crystal; symmetry; case; functional; result; lab value
ScRuSb; Pnma, No. 62; -; PBE; magnetization M 0.00 μ_B/atom; -
Hf5Se2S13; P21/m, No. 11; -; a calculation of effective masses (r2SCAN on HSE06+D3's structure, without spin-orbit coupling); "hole effective mass in the lightest direction 0.40 m0; mh* along the heaviest direction 2.17 m0; vertical energy spacing from the valence band edge to the next band below 0.19 eV; closest approach in energy of the next band to the lowest conduction band in the vicinity of the CBM 0.00 eV; minimum splitting between the top two valence bands near the VBM 0.01 eV; abs(Ec↑ − Ec↓) 0.00 eV"; -
K2AuSb; Cmcm; -; r2SCAN; electronic part of the relative permittivity (εel) 6.99; -
Sc3PbO; Pm-3m, No. 221; -; the learned potential PET-MAD, at its own relaxed structure and not DFT's; "mean atomic volume of the MLFF-optimized structure 17.78 Å³/atom; MLFF-predicted E_form after MLFF relaxation -1.530 eV/atom; energy relative to competing phases from a machine-learning potential at its own optimized geometries 90 meV atom⁻¹"; -
xenotime-type lutetium phosphate; -; -; r2SCAN+rVV10; computed VBM–CBM gap 6.87 eV; optical gap = 8.6 eV (host exciton creation energy)
Zr2TlN; P63/mmc; -; r2SCAN; enthalpy of formation -1.12 eV/atom; -
CsKTlAsS3; P1, No. 1; -; r2SCAN+rVV10; magnetization M 0.00 μ_B/atom; -
CaZr2S4; C2/m; -; r2SCAN; cell volume per atom 22.0 Å³/atom; -
Cs4W3Mo3O20; C2, No. 5; -; r2SCAN; enthalpy of formation -2.29 eV/atom; -
SiSeS; I212121, No. 24; -; HSE06; computed minimum vertical gap between the valence and conduction bands 3.53 eV; -
2H-NaTaS2; -; temperature: 300; Boltzmann equation in PET-MAD, on a structure that the potential relaxed and DFT didn't; "relative coherence contribution to the lattice thermal conductivity at room temperature (BTE, machine-learned potential) 1 %; four-phonon scattering rate normalized to the total rate for heat-carrying phonons at room temperature (BTE with MLP force constants) 15 %; phonon MFP at 50% of cumulative κL at room temperature from the Boltzmann transport equation with an MLIP 56.8 nm"; -
lithium thiocyanate; Pmmn, No. 59; -; r2SCAN+rVV10; magnetization M 0.00 μ_B/atom; -
LiN2; P63/mmc; -; linear response in r2SCAN; λ 0.34; -
IrICl2; C2/m, No. 12; -; r2SCAN+rVV10; εs 6.0; -
FeRh4Ir; P4/mmm, No. 123; -; r2SCAN; magnetization M 0.00 μ_B/atom; -
Sn3SeS2; P21/m, No. 11; -; vdW-DF-cx; "ρ 5.67 g cm⁻³; energy relative to the most stable decomposition products 9 meV atom⁻¹"; -